Formula, Space group, Case, Functional, Remark, Result, experiment
AgInTe2, I-42d, "(110) surface, 6.7 Å film", DFT (LDA), -, theoretical VBM–CBM gap 0.66 eV, "bulk AgInTe2 (chalcopyrite, I-42d): band gap = 0.96 eV"
TiP2S6, Fdd2, "neutral Ti interstitial, 36-atom host supercell", rSCAN, "doubtful: the moment doesn't fit the electron count, so bands are partly filled on this k-mesh", total magnetization of the cell 2.676 μB; maximum spin magnetic moment on a single atom 1.199 μB, -
TlAlPAs, P3m1, "(11-20) surface, 8.2 Å film", hybrid DFT (HSE06), -, E_vac − E_VBM 5.48 eV, -
ordered Hf0.75Zr0.25O2, Pmm2, "neutral O monovacancy (site 4 of 6), 24-site supercell, all Δμ = 0 relative to the elemental phases", MACE-MPA-0 (machine-learned potential), -, formation energy E_f 5.56 eV, -
1T'-molybdenum ditelluride, -, -, PBE+D3(BJ), -, mean density of states in a window of roughly ±0.4 eV centred on EF 0.371 states/eV per atom, -
InGaSe2, P-6m2, "neutral H interstitial, 32-atom cell, from the pure elements", PBE+D3(BJ), doubtful, formation energy E_f 1.17 eV, -
Cs2SnBr2I4, I4/mmm, "(101) facet, 6.8-Å-thick slab", vdW-DF2, doubtful: it includes the strain energy of another functional's geometry, γ_surf 0.15 J/m2, -
indium arsenide, -, "neutral Cu in an interstitial position, 32-atom cell, In-rich growth conditions", WC, doubtful: it includes the strain energy of another functional's geometry, formation energy E_f 1.87 eV, -
ordered Ga0.5Al0.5As, P1, "Hg replacing Ga (site 1 of 3), site fraction 1/6", PET-OMat-S (machine-learned potential), -, energy of substitution 1.41 eV, -
aluminum arsenide, -, "(110)-cut slab, slab thickness of about 12 Å", HSE06@PBE, -, theoretical VBM–CBM gap 1.68 eV, -
Sc2InN3, -, "(001)-cut slab, ≈10-Å-thick layer, film plane {110} in the underlying cubic frame", hybrid DFT (HSE06), -, E_vac − E_VBM 4.17 eV, -
nickel monosilicide, Pmmn, "(010) facet, 11.4-Å-thick slab", vdW-DF-cx, -, mean density of states in a window of roughly ±0.2 eV centred on EF 0.349 states/eV per atom, -
ScGeBiTe4, -, "neutral Bi antisite on the Sc site in a sheet, 28-site supercell, all Δμ = 0 relative to the elemental phases", DFT-PBEsol, -, formation energy E_f 2.29 eV, -
ordered W0.5Mo0.5Se1.25Te0.75, P3m1, "Nb replacing Mo (site 1 of 2), site fraction 1/6", PBE+D3(BJ), doubtful, total magnetization of the cell 0.208 μB; maximum spin magnetic moment on a single atom 0.038 μB, -
heazlewoodite (nickel subsulfide), -, "(0001) facet, 9.5-Å-thick slab", SevenNet-l3i5 (machine-learned potential), -, γ_surf 0.93 J/m2, -
ThCu2, P6/mmm, -, PBEsol+SOC, doubtful: it includes the strain energy of another functional's geometry, E_form -0.15 eV per atom, -
LiInAsCl, R3m, "(11-20) facet, 6.3-Å-thick slab", HSE06@PBE, -, E_vac − E_CBM 3.74 eV, -
t-hafnium oxide, -, "(100) facet, 9.0-Å-thick slab", DFT-PBE, -, E_vac − E_VBM 5.03 eV, -
Ta3SbO10, Pm, "neutral O interstitial, 28-atom host supercell", DFT-PBEsol, -, maximum displacement of a host atom from its unrelaxed position 0.706 Å, -
B2Al3P4As, R3m, "neutral P vacancy (site 3 of 4), 40-atom cell", HSE03, -, total magnetization of the cell 0.989 μB; maximum spin magnetic moment on a single atom 0.057 μB, -
tin diselenide, Fd-3m, -, hybrid DFT (HSE06), -, theoretical direct band gap 1.197 eV, SnSe2 (P-3m1): smallest direct gap = 1.62 eV (optical measurement)
ordered W0.5Mo0.5Se0.75Te1.25, P3m1, "neutral Te monovacancy (site 5 of 5), 36-site supercell, all Δμ = 0 relative to the elemental phases", PET-OMat-S (machine-learned potential), doubtful: it includes the strain energy of another functional's geometry, formation energy E_f 2.28 eV, -
niobium, -, "substitutional vanadium, site fraction 1/32", DFT-PBE, -, energy of substitution 0.21 eV, -
Ir2PdNiSi2Ge2, Pm, -, DFT (LDA), -, "mean density of states in a window of roughly ±0.4 eV centred on EF 0.280 states/eV per atom; E_mix (ref. Ir2PdNiSi4 and Ir2PdNiGe4, both Pm) 43.78 meV per atom", -
1T-palladium ditelluride, -, -, DFT-PBEsol, -, mean density of states in a window of roughly ±0.2 eV centred on EF 0.463 states/eV per atom; average Fermi velocity 7.116 10⁵ m/s, -
D024 TiNi3, -, "(0001) facet, 18.7-Å-thick slab", DFT-PBE, -, γ_surf 2.09 J/m2, -
Zn3SeS2, Imm2, -, DFT-PBE, -, average volume per atom 21.3 A^3/atom, -
ordered Hf0.5Zr0.5As, P-6m2, "Sb replacing As (next to 3 Hf and 3 Zr), x_Sb = 25%", DFT-PBEsol, -, mean density of states in a window of roughly ±0.4 eV centred on EF 0.502 states/eV per atom, -
InBNSb, R3m, -, optB88-vdW, -, mean density of states in a window of roughly ±0.4 eV centred on EF 0.114 states/eV per atom, -
Li2AgIn2, R3m, -, DFT (r2SCAN), -, a-axis lattice constant 4.739 Å; length of lattice vector c 14.67 Å, -
ordered W0.5Mo0.5SeTe, Pmn2_1, -, PET-OMat-S+D3(BJ) (machine-learned potential), without LO-TO splitting, highest phonon wavenumber at q = 0 (without LO–TO splitting) 288 1/cm, -
ordered Sc0.8In0.2N, C2/m, "C replacing N (next to 2 In and 4 Sc), site fraction 1/15", DFT-PBE, -, a-axis lattice constant 10.66 Å; b-axis lattice constant 3.231 Å; length of lattice vector c 7.890 Å; average bond length at the dopant site (6 nearest neighbors) 2.285 Å; atomic volume change ΔΩ/Ω0 0.837 %, -